Computed values

Formula  Symmetry  Case  observed  Method  Remark  Result
Nb3Ni4Ru5  No. 47  -2% (100) biaxial strain  -  HSE  -  electronic density of states near the Fermi level (within about 0.4 eV) 0.508 states/eV per atom; ΔE vs. the undeformed cell 14.31 meV/atom; mean biaxial stress (tension positive) -9.033 GPa
In12Mn  No. 204  -  -  LDA (VWN)  -  electronic density of states near the Fermi level (within about 0.4 eV) 0.535 states/eV per atom; spin polarization near the Fermi level -19.81 %; max. atomic spin moment ms 3.685 Bohr magnetons
GeNi6Sc4Si  No. 164  -  -  GGA-PBEsol  -  electronic density of states near the Fermi level (within about 0.4 eV) 0.617 states/eV per atom
Ga3U  No. 123  -  Ga3U (Pm-3m): ordered moment 0.7 μB (for U)  PBEsol+SOC  not the ground state  electronic density of states near the Fermi level (within about 0.4 eV) 1.558 states/eV per atom; max. atomic spin moment ms 1.239 Bohr magnetons; max. abs. orbital moment on a single atom 1.425 Bohr magnetons
As2GeS2Te2  No. 25  under 0.5 GPa  -  r²SCAN  doubtful  electronic density of states near the Fermi level (within about 0.4 eV) 0.320 states/eV per atom
Ge2STe3  No. 164  -  -  r²SCAN+rVV10  -  electronic density of states near the Fermi level (within about 0.4 eV) 0.457 states/eV per atom
Cu9In4  No. 215  -  -  HSE  -  electronic density of states near the Fermi level (within about 0.4 eV) 0.137 states/eV per atom
EuHg  No. 221  starting from the CsCl-type structure  -  mBEEF  -  electronic density of states near the Fermi level (within about 0.4 eV) 2.113 states/eV per atom; spin polarization near the Fermi level 70.16 %; max. atomic spin moment ms 6.746 Bohr magnetons
Fe4Pt6CoNi  P4/mmm  at 4 GPa  -  HSE  -  electronic density of states near the Fermi level (within about 0.4 eV) 0.406 states/eV per atom; spin polarization near the Fermi level -46.38 %; max. atomic spin moment ms 3.441 Bohr magnetons
CoGeZr  No. 62  +1% (001) biaxial strain  -  r²SCAN  -  electronic density of states near the Fermi level (within about 0.4 eV) 0.671 states/eV per atom; ΔE vs. the undeformed cell 2.503 meV/atom; mean biaxial stress (tension positive) 2.521 GPa
Ge4Si5C3  Cm  -  -  r²SCAN  -  electronic density of states near the Fermi level (within about 0.4 eV) 0.258 states/eV per atom
Al7Cu4Ni2Sn  No. 6  -  -  AM05  -  electronic density of states near the Fermi level (within about 0.4 eV) 0.295 states/eV per atom
Al2CoCu2Nb  No. 51  +1% axial strain in the [010] direction  -  GGA-PBEsol  -  electronic density of states near the Fermi level (within about 0.4 eV) 0.577 states/eV per atom; ΔE vs. the undeformed cell 0.250 meV/atom; uniaxial tensile stress (negative in compression) 0.753 GPa
holmium polonide  No. 139  -  -  PBEsol+U  -  electronic density of states near the Fermi level (within about 0.4 eV) 1.810 states/eV per atom; max. atomic spin moment ms 3.789 Bohr magnetons
CFe3N5Ti3  No. 156  -  -  OFR2  -  electronic density of states near the Fermi level (within about 0.4 eV) 0.608 states/eV per atom; spin polarization near the Fermi level -45.88 %; max. atomic spin moment ms 3.388 Bohr magnetons
S3SeVW  No. 156  -  -  DFT-LDA  -  electronic density of states near the Fermi level (within about 0.4 eV) 0.382 states/eV per atom; spin polarization near the Fermi level -11.31 %; max. atomic spin moment ms 0.582 Bohr magnetons